Simulation summary

## TaOBr3 (space group Aem2)
HSE06+D3 results
theoretical band gap Eg: 3.40 eV

## Bi₃CuSiSe₇ (space group P6₃)
HSE06 hybrid DFT results
theoretical band gap Eg: 1.70 eV

## Hf₃AlN (space group Cmcm)
HISS results
theoretical band gap Eg: 0.00 eV

## C16H12N2O8PtS4 (space group P-1), at 6 GPa
r²SCAN+D3(BJ) results
theoretical band gap Eg: 1.12 eV

## Cu₂ZnSi₂ (space group C2/m), (001)-plane biaxial strain: +1%
HSE06 hybrid DFT results
theoretical band gap Eg: 0.00 eV

## MnFe₂PdNi₂ (space group Pmmm)
PBEsol+DMFT results
remark: not the ground state
theoretical band gap Eg: 0.00 eV

## C₈H₆As₂O₂Te₄ (space group P-1), at 1.5 GPa
HSE06+D3(BJ) results
theoretical band gap Eg: 0.00 eV

## SnGeSe₃ (space group P-31m)
HSEsol results
theoretical band gap Eg: 0.00 eV

## In₄AlP₂As₃ (space group R3m)
r2SCAN meta-GGA results
theoretical band gap Eg: 0.61 eV

## NiAgSn₂ (space group P2₁/m), -4.5% strain applied along the [010] axis
HSE06 hybrid DFT results
theoretical band gap Eg: 0.00 eV

## NaScTe₂ (space group R-3m)
GAM results
theoretical band gap Eg: 0.84 eV
experiment: band gap = 1.2 eV (powder, optical absorption)

## BaSiO3 (space group P212121), -1.2% biaxial strain in the (100) plane
M05 results
theoretical band gap Eg: 7.69 eV

## RhNi2Cu2Al5 (space group P4mm), -0.5% biaxial strain in the (001) plane
HSE12s results
theoretical band gap Eg: 0.00 eV

## La₄Bi₃Te (space group P2/c), (100)-plane biaxial strain: -0.5%
r2SCAN meta-GGA results
theoretical band gap Eg: 0.00 eV

## Pb₂ZnS₂Se (space group Cmc2₁)
WC results
theoretical band gap Eg: 0.89 eV

## LaCuF₆ (space group R-3m)
LDA+U results
theoretical band gap Eg: 1.02 eV

## Cu2HfSe3 (space group C2/m)
DFT (PBEsol) results
theoretical band gap Eg: 0.39 eV

## K4OBr2 (space group I4/mmm), +2% uniaxial strain along [110]
vdW-DF-cx results
theoretical band gap Eg: 1.14 eV

## BaBiBS₄ (space group C2/m)
HSE06 hybrid DFT results
theoretical band gap Eg: 2.79 eV
experiment: band gap = 2.34 eV (experimental value quoted from Geng et al.)

## Li₇NbO₆ (space group R3), (11-20)-plane biaxial strain: -1%
DFT (PBEsol) results
theoretical band gap Eg: 3.81 eV

## SrRh₂SiGe (space group Fmm2), Fmm2 ordered phase
PBEsol+DMFT results
theoretical band gap Eg: 0.00 eV

## FeCo₄Cu₃ (space group Pmmm)
r2SCAN meta-GGA results
theoretical band gap Eg: 0.00 eV

## HgTa₂O₆ (space group P4₂/mnm)
N12-SX results
theoretical band gap Eg: 3.80 eV

## Au8Ge (space group I4/mmm)
DFT (PBEsol) results
theoretical band gap Eg: 0.00 eV

## paraelectric LiTaO₃, +4.5% shear, axes [0001] and [1-100]
GW (G0W0@PBE) results
theoretical band gap Eg: 4.56 eV
experiment: unstrained LiTaO3 (R3c): band gap = 4.6 eV

## CsLiZrF₆ (space group P312), (0001)-plane biaxial strain: -3%
DSH results
theoretical band gap Eg: 12.92 eV

## YWO4 (space group Cmmm), +3% biaxial strain in the (010) plane, other dimensions held
DFT-LDA results
theoretical band gap Eg: 0.00 eV

## MgCd₂F₆ (space group P-31m), lattice fixed to that of MgZn₂F₆
mTASK results
theoretical band gap Eg: 6.64 eV

## Ru₂IrO₆ (space group P-3m1), (0001)-plane biaxial strain: -1.6%
HSEsol+SOC results
theoretical band gap Eg: 0.00 eV

## BaMg₂P₂O₈ (space group P-3), (0001)-plane biaxial strain: -1%
HSE06 hybrid DFT results
theoretical band gap Eg: 6.74 eV

## BiSbSe₃ (space group C2/m)
evGW@r²SCAN results
theoretical band gap Eg: 1.01 eV

## CH₃N₃O₂Se (space group P-1), (010)-plane biaxial strain: +1.6%
HISS results
theoretical band gap Eg: 5.85 eV